Simulation summary

At the PBEsol+DMFT level, NiCuYP2 (#119) (at the lattice parameters of CaCuNiP2) shows a largest lasting magnetic moment of any d shell in the paramagnetic regime of 0.025 μ_B, a maximum equal-time d-shell moment of 0.949 μ_B and a quasiparticle mass enhancement of 1.059.
At the LDA level, WC-type NbN (ε_biax = -1% in the (10-10) plane) shows a DOS within ~0.2 eV of E_F of 0.133 states/eV per atom, a direction-averaged Drude plasma frequency of 1.845 eV, an orientation-averaged ρλ product of 50.44 10⁻¹⁶ Ω m², an energy difference ΔE with respect to the unstrained lattice of 5.254 meV atom⁻¹ and an average in-plane stress (tensile positive) of -7.827 GPa. In the lab, NbN (Fm-3m) shows a plasma energy of 10.6 eV (film, ellipsometry).